{"formula": "Mn2TiTcO6", "sg": "Pc, #7", "case": "(110) surface", "xc": "r2SCAN+U", "surface energy γ [J m-2]": 1.30}
{"formula": "orthorhombic perovskite SrRhO3", "xc": "r²SCAN", "magnetization M [μB per atom]": 0.20}
{"formula": "AuSb2O6", "sg": "C2/m, #12", "xc": "r2SCAN+rVV10", "magnetization M [μB per atom]": 0.00}
{"formula": "Ca6CoPd8Si3", "sg": "C2/m", "case": "(110) surface, no spin", "xc": "PBEsol", "surface energy γ [J m-2]": 1.14}
{"formula": "KCrSb", "sg": "P4/nmm", "xc": "r2SCAN+rVV10", "magnetization M [μB per atom]": 1.33}
{"formula": "SrVO3", "sg": "P-3m1, #164", "experiment": "SrVO3 (Pm-3m): volume 11.35 Å³/atom (diffraction)", "xc": "r²SCAN", "mean atomic volume [Å^3/atom]": 11.7}
{"formula": "La2WO5(O2)", "sg": "P-1, #2", "xc": "r2SCAN+rVV10", "ρ [g/cc]": 7.19, "formation energy ΔEcp relative to the most competing phases [meV atom⁻¹]": 57, "cohesive energy of the solid [eV per atom]": 6.62}
{"formula": "AgAlSnS4", "sg": "Imma, #74", "xc": "r²SCAN", "magnetization M [μB per atom]": 0.00}
{"formula": "PdGaAl", "sg": "F-43m", "case": "(331) surface", "xc": "r²SCAN", "surface energy γ [J m-2]": 1.23}
{"formula": "Cu3ScO3", "sg": "P-1, #2", "xc": "r2SCAN+rVV10", "formation energy [eV per atom]": -1.66}
{"formula": "Mn2BeSi3", "sg": "P4mm, #99", "xc": "r²SCAN", "ρ [g/cc]": 5.34, "formation energy ΔEcp relative to the most competing phases [meV atom⁻¹]": 5, "cohesive energy of the solid [eV per atom]": 4.32}
{"formula": "Fe2Al", "sg": "P-3m1, #164", "xc": "the learned potential PET-OMATPES, at its own relaxed structure and not DFT's", "V0 (MLIP-relaxed structure) [Å^3/atom]": 12.24, "E_f (MLIP energies, MLIP-relaxed geometries) [eV per atom]": -0.151, "energy relative to competing phases from a machine-learning potential at its own optimized geometries [meV atom⁻¹]": 80}
{"formula": "Zr2Co3Al", "sg": "R-3m", "xc": "r²SCAN", "magnetization M [μB per atom]": 0.00}
{"formula": "Na2BeSiO4", "sg": "I-4, #82", "experiment": "Na2BeSiO4 (Pca21): volume 10.51 Å³/atom (diffraction)", "xc": "r²SCAN", "mean atomic volume [Å^3/atom]": 10.5}
{"formula": "InTaF8", "sg": "P-1, #2", "xc": "r2SCAN+rVV10", "calculated E_gap [eV]": 5.82}
{"formula": "Hg3(BH4)2Te2", "sg": "P1, #1", "xc": "r2SCAN+rVV10", "ρ [g/cc]": 6.24, "formation energy ΔEcp relative to the most competing phases [meV atom⁻¹]": 97, "cohesive energy of the solid [eV per atom]": 2.54}
{"formula": "TiCo5Bi", "sg": "P-3, #147", "xc": "r²SCAN", "remark": "the magnetic order is undecided", "maximum on-site magnetic moment [μ_B]": 1.95, "saturation magnetization [T]": 0.85, "modulus of the electron spin polarization P(EF) [%]": 57, "ferromagnetic stabilization energy relative to the lowest competing magnetic order [meV per magnetic atom]": 0.0}
{"formula": "La2TiAu4O2", "sg": "Cmcm", "xc": "r²SCAN", "formation energy [eV per atom]": -1.68}
{"formula": "Dy2ScGe2", "sg": "P4/mbm, #127", "case": "compare: mixture", "xc": "PBEsol", "remark": "4f moments left out", "highest PBEsol on-site magnetic moment [μ_B]": 0.00}
{"formula": "ReOCl4", "sg": "I4, #79", "xc": "HSE06", "calculated E_gap [eV]": 1.98}
{"formula": "NpPd2Sb", "sg": "Pnma, #62", "xc": "r2SCAN+rVV10", "calculated E_gap [eV]": 0.00}
{"formula": "Ni2Fe10O15(SeO3)2", "sg": "P321, #150", "xc": "the RPA on the spins' coupling (on r2SCAN+U's orbitals)", "energy of antiparallel relative to parallel spins in the random phase approximation [meV per magnetic atom]": -217}
{"formula": "RbBa3CrTiRu2O12", "sg": "Cmme, #67", "xc": "r²SCAN", "formation energy [eV per atom]": -2.37}
{"formula": "h-YMnO3", "sg": "P63cm, #185", "experiment": "density 5.14 g/cm³ (hexagonal, single crystal)", "xc": "r2SCAN+U", "ρ [g/cc]": 5.12, "formation energy ΔEcp relative to the most competing phases [meV atom⁻¹]": -30}
{"formula": "CuNbO3(CO2)", "sg": "P1, #1", "xc": "r2SCAN+rVV10", "mean atomic volume [Å^3/atom]": 14.0}
{"formula": "CsKCoH3", "sg": "C2/m, #12", "xc": "r²SCAN", "ρ [g/cc]": 2.29, "formation energy ΔEcp relative to the most competing phases [meV atom⁻¹]": 153, "cohesive energy of the solid [eV per atom]": 2.31}
{"formula": "Ba3Ta4TcO15", "sg": "P4/mbm, #127", "xc": "r²SCAN", "shear modulus [GPa]": 105, "modulus of elasticity [GPa]": 264}
{"formula": "CuAlBPN4", "sg": "I-4, #82", "xc": "r²SCAN", "ρ [g/cc]": 4.56, "formation energy ΔEcp relative to the most competing phases [meV atom⁻¹]": 132, "cohesive energy of the solid [eV per atom]": 5.31}
{"formula": "ordered Hg0.5Cd0.5Te", "sg": "R3m, #160", "xc": "r2SCAN+rVV10", "magnetization M [μB per atom]": 0.00}
{"formula": "HfNiGe", "sg": "Pnma, #62", "case": "start: HSE06", "xc": "G0W0@HSE06 with spin-orbit coupling", "energy margin of the class assignment at the G0W0 level [eV]": 0.91, "E_inv (G0W0, negative for inverted bands) [eV]": -0.91, "lasting inversion energy from one-shot GW [eV]": -0.91}
{"formula": "Cu3Co3O8", "sg": "C2/m, #12", "xc": "r2SCAN+U", "shear modulus [GPa]": 84.3, "modulus of elasticity [GPa]": 222}
{"formula": "LaV3O6", "sg": "P21/c, #14", "xc": "r2SCAN+U", "formation energy [eV per atom]": -2.86}